DFT results

formula & space group & system & method & theoretical lowest direct bandgap [eV] & observed \\
\hline
orthorhombic BaSi$_2$ & - & -3% axial strain along [010] at fixed cross-section & MVS & 1.244 & BaSi2 (Pnma): smallest direct gap = 1.39 eV (film, 500 nm, 295 K, direct absorption edge from photocurrent spectrum) \\
Cs$_2$AgCl$_7$ & No. 139 & +1.6% uniaxial deformation along [001] & PBEsol & 0.965 & - \\
SrMg2S3 & P-3m1 & - & r2SCAN & 3.589 & - \\
BaSrCdMoO$_6$ & No. 216 & - & PBEsol & 2.437 & - \\
LaAuTe$_2$ & No. 58 & - & TPSSh & 2.097 & - \\
ordered Cs$_{0.75}$Rb$_{0.25}$Br & No. 65 & +1% uniaxial deformation along [001] & HSE06 & 5.423 & - \\
β-HgS & No. 216 & +1.2% shear, axes [110] and [001] & revPBE0 & 1.129 & HgS (F-43m): optical gap = 0.54 eV (film, absorption edge from transmission and reflection) \\
Ga$_2$Al$_3$P$_4$As & No. 44 & external pressure of 4 GPa & GW (G0W0@r2SCAN) & 2.303 & - \\
chalcopyrite AgGaTe$_2$ & - & -1.5% uniaxial deformation along [110] & GW (G0W0@HSE06) & 1.439 & unstrained AgGaTe2 (I-42d): band gap = 1.32 eV \\
Bi$_3$O$_4$I & No. 123 & - & optB88-vdW & 1.755 & - \\
RbLiTiF$_6$ & No. 149 & - & DD-r2SCANH+SOC & 11.30 & - \\
K$_4$IClBr$_2$ & No. 82 & ε$_{biax}$ = +2.25% in the (001) plane & evGW0@r2SCAN & 7.176 & - \\